Simulation summary

CAM-B3LYP predicts that orthorhombic InO<sub>3</sub>Sb in Pna2<sub>1</sub> has a calculated band gap of 6.13 eV.
HSE06 gives La4O2Te3S in Cm a calculated band gap of 1.21 eV.
PBEsol+D3(BJ) gives orthorhombic Cd<sub>3</sub>Hg<sub>2</sub>S<sub>4</sub>Te in Imm2 (-3% equibiaxial strain in (100)) a calculated band gap of 0.00 eV.
PBEsol gives rhombohedral ordered GaP<sub>0.8</sub>Sb<sub>0.2</sub> in R3m (external pressure of 1.5 GPa) a calculated band gap of 0.00 eV.
HSE06 predicts that trigonal Hg<sub>4</sub>Se<sub>5</sub>TeZn<sub>2</sub> in P3m1 ((10-10) in-plane biaxial strain of +3%, no out-of-plane cell relaxation) has a calculated band gap of 0.00 eV.
HSE06 gives tetragonal tungsten boride (W<sub>2</sub>B) in I4/mcm (+1.5% [100] uniaxial strain) a calculated band gap of 0.00 eV. When unstrained W2B (I4/mcm) is measured, the band gap is 0 eV (a metal, no gap).
HSE06 predicts that tetragonal indium oxide (InO) in I4/mmm (-1% equibiaxial strain in (001)) has a calculated band gap of 1.79 eV.
PBEsol gives orthorhombic La-Pt-Zn-Ag compound La<sub>2</sub>Pt<sub>4</sub>Zn<sub>3</sub>Ag in C222 a calculated band gap of 0.00 eV.
HSE12s gives hexagonal zinc molybdenum nitride (ZnMoN<sub>2</sub>) in P6<sub>3</sub>/mmc a calculated band gap of 0.93 eV.
PBEsol predicts that monoclinic tin oxide (Sn<sub>2</sub>O<sub>3</sub>) in P2<sub>1</sub>/c has a calculated band gap of 1.25 eV.
LDA predicts that 6H-CSi in P6<sub>3</sub>mc has a calculated band gap of 1.97 eV. Measurements on it find a band gap of 3.0 eV (6H, 298 K).
HSE03 gives orthorhombic strontium lutetium copper selenide (SrLuCuSe<sub>3</sub>) in Cmcm a calculated band gap of 1.81 eV.
PBEsol predicts that hexagonal indium oxide (In<sub>2</sub>O) in P6<sub>3</sub>mc (at the lattice parameters of Sc<sub>2</sub>O) has a calculated band gap of 0.00 eV.
TM gives CdIn2SiO6 in R-3 a calculated band gap of 1.20 eV.
HSE06 gives Ca3Ag2Zn in Cmmm a calculated band gap of 0.00 eV.
GW (G₀W₀@PBE) predicts that orthorhombic scandium zinc aluminum oxide (ScZnAlO<sub>4</sub>) in Imma (at the lattice parameters of ScZnGaO<sub>4</sub>) has a calculated band gap of 5.03 eV.
HSE06 gives tetragonal Au-Cu-Zn compound AuCu<sub>3</sub>Zn<sub>4</sub> in P4/mmm a calculated band gap of 0.00 eV.
HSE06 gives tetragonal cesium silver bromide (Cs<sub>2</sub>AgBr) in P4/mmm a calculated band gap of 0.95 eV.
DD-r²SCANH predicts that delafossite ScCuO2 in R-3m has a calculated band gap of 3.86 eV. Experiment gives ScCuO2 (R-3m) an optical gap of 3.88 eV (3-layer polytype, powder, UV-vis absorption spectra).
HSE06 predicts that trigonal BaO<sub>8</sub>Si<sub>2</sub>Sr<sub>2</sub>Zn in P-3m1 has a calculated band gap of 6.29 eV.
HSE06 predicts that cubic palladium silver arsenide (Pd<sub>2</sub>AgAs) in Fm-3m (at the lattice parameters of Pd<sub>2</sub>AgSb) has a calculated band gap of 0.00 eV.
r2SCAN predicts that CaC2-type BaO<sub>2</sub> (+0.75% [001] uniaxial strain) has a calculated band gap of 2.72 eV.
HSE12s predicts that Fr3ScF6 in I4/m (on the lattice of Fr3LuF6) has a calculated band gap of 7.91 eV.
HSE06 predicts that monoclinic Cd<sub>2</sub>Cl<sub>5</sub>IMn in Cm has a calculated band gap of 3.82 eV.